First-principles data

SrYZn (space group No. 129) by MACE-MPA-0 (machine-learned potential) => atomic volume 32.6 Å^3/atom
ScCo2Pb (space group No. 225) by DFT (LDA) => density of electronic states g(E) within roughly 0.2 eV on either side of the Fermi level 0.516 states/eV per atom, average v_F 3.412 10⁵ m/s, electron spin polarization in an energy window around E_F 41.14 %, largest single-site spin moment (m_max) 0.585 Bohr magnetons
RbCuSeTe2 (space group No. 15) by MACE-MPA-0 (machine-learned potential) => softest optical mode frequency at q = 0 (negative if unstable) 34.15 cm-1
Ti6CoSe2 (space group No. 189) by AM05 => heat of formation -0.73 eV atom⁻¹
Hf2S (dihafnium sulfide) (space group No. 194), under biaxial strain of -1.2% in the (10-10) plane by DFT-HSE06 => softest optical mode frequency at q = 0 (negative if unstable) 82.30 cm-1
WVIr2 (space group P4/mmm) by DFT-PBEsol => compression modulus 327 GPa
IrPdCuAl (space group F-43m), +1% uniaxial strain along [110] by LDA (VWN) => density of electronic states g(E) within roughly 0.2 eV on either side of the Fermi level 0.376 states/eV per atom, average v_F 5.437 10⁵ m/s
Mg2Y (space group P6/mmm) by DFT-PBEsol => Debye temperature from elastic constants 320.2 K
RbAsS2 (space group No. 9), under biaxial strain of +1% in the (010) plane by SCAN+rVV10 => energy relative to the unstrained structure 0.755 meV atom⁻¹, average in-plane stress (σ_xx + σ_yy)/2 (tensile > 0) 0.446 GPa
Sr4Zn (space group No. 221) by DFT-r2SCAN => directionally averaged bare plasma frequency 2.999 eV, ρ × λ (directional average) 19.05 10⁻¹⁶ Ω m²
AuSn (space group P21/m) by LAK (remark: doubtful: it includes the strain energy of another functional's geometry) => heat of formation 0.06 eV atom⁻¹ [experiment: AuSn (P63/mmc): formation enthalpy -30.5 kJ/mol (at 273 K, by metal solution calorimetry)]
Ag2CuSbSe4 (space group No. 121) by r²SCAN+D4 => heat of formation -0.14 eV atom⁻¹
LiBF4 (lithium tetrafluoroborate) (space group No. 63) by DFT (LDA) (remark: doubtful: it relaxed to a cell whose proportions differ from the given one's by over 8%) => atomic volume 9.1 Å^3/atom [experiment: LiBF4 (P3121): volume 12.67 Å³/atom (200 K, diffraction)]
ordered Al0.5Ga1.5Se2Te (space group No. 8) by DFT-HSE06 => atomic volume 28.1 Å^3/atom
NaAlAsH (space group P63mc), at 3 GPa by rSCAN => atomic volume 17.3 Å^3/atom
B3PAsSb (space group Cm), -1.6% uniaxial strain along [100] by DFT-r2SCAN => softest optical mode frequency at q = 0 (negative if unstable) 154.6 cm-1, lattice thermal conductivity (κ_xx + κ_yy + κ_zz)/3 at 300 K 163.3 W m⁻¹ K⁻¹, κ_l,avg (300 K, no isotope scattering) 188.3 W m⁻¹ K⁻¹
vanadium aluminum carbide MAX phase (space group No. 194) by optPBE-vdW => density of electronic states g(E) within roughly 0.2 eV on either side of the Fermi level 0.594 states/eV per atom
AsFCl2 (space group No. 8), at 1.5 gigapascals by HSE06+D3(BJ) => softest optical mode frequency at q = 0 (negative if unstable) 77.30 cm-1
Ru2Ga2Ge (space group No. 164) by DFT (LDA) => atomic volume 15.1 Å^3/atom
Ag2Zn3 (space group No. 164) by DFT-r2SCAN => atomic volume 17.2 Å^3/atom
Ga6P2AsSb3 (space group No. 156), +3.6% strain applied along the [0001] axis by DFT-r2SCAN => atomic volume 25.5 Å^3/atom
LaAgSi (space group No. 109), under biaxial strain of -2.4% in the (001) plane by DFT-r2SCAN => out-of-plane strain normal to (001) 1.667 %
MgLaNS (space group No. 160) by DFT-HSE06 => calculated E_g 3.30 eV
rock-salt strontium oxide, +1.6% (001) biaxial strain, out-of-plane dimension fixed by DFT-PBEsol => softest optical mode frequency at q = 0 (negative if unstable) 173.1 cm-1, average high-frequency dielectric constant 3.873, directionally averaged long-wavelength refractive index 1.968, birefringence (n_e − n_o) 0.003 [experiment: unstrained SrO (NaCl type, Fm-3m): electronic permittivity 3.31; unstrained SrO (rock-salt, Fm-3m): refractive index 1.88 (at 535 nm)]